Calculations on Ga<sub>3</sub>AlSb<sub>4</sub> in P-43m, cubic with DFT-PBEsol yield a volume per atom of 28.7 A^3/atom.

Calculations on MgHgS<sub>2</sub> in R-3m, rhombohedral with DFT-HSE06 yield a length of lattice vector a of 3.971 angstrom, a cell parameter along the c axis of 21.42 angstrom, a calculated density of 4.921 g/cm^3 and an average nearest-neighbour interatomic distance of 2.387 angstrom.

With DFT-r2SCAN, we obtain for W5MoN6 in P-6m2 a DOS within ~0.4 eV of E<sub>F</sub> of 0.513 states/eV per atom.

With MGGAC, we obtain for Ti2Rh2BiAs in P-4m2 (remark: doubtful) an average electron effective mass of 0.71 mₑ.

Calculations on InAl<sub>3</sub>N<sub>4</sub> in Pmm2, orthorhombic with DFT (LDA) yield a volume per atom of 11.3 A^3/atom.

Calculations on CdHg3H4Br4 in P1 with DFT-r2SCAN (remark: doubtful) yield a hole effective mass (harmonic mean over directions) of 5.099 mₑ.

In the lab, Ca2Nb2O7 (Pna21) shows a volume of 12.72 Å³/atom (diffraction). Calculations on Ca<sub>2</sub>Nb<sub>2</sub>O<sub>7</sub> in C2/m, monoclinic with PET-OMAD-S (machine-learned potential) yield a volume per atom of 15.8 A^3/atom.

Calculations on AlBN<sub>2</sub> in Pm, monoclinic ((100) in-plane biaxial strain of +1.5%, no out-of-plane cell relaxation) with DFT-HSE06 yield a theoretical minimum direct band gap of 4.498 eV.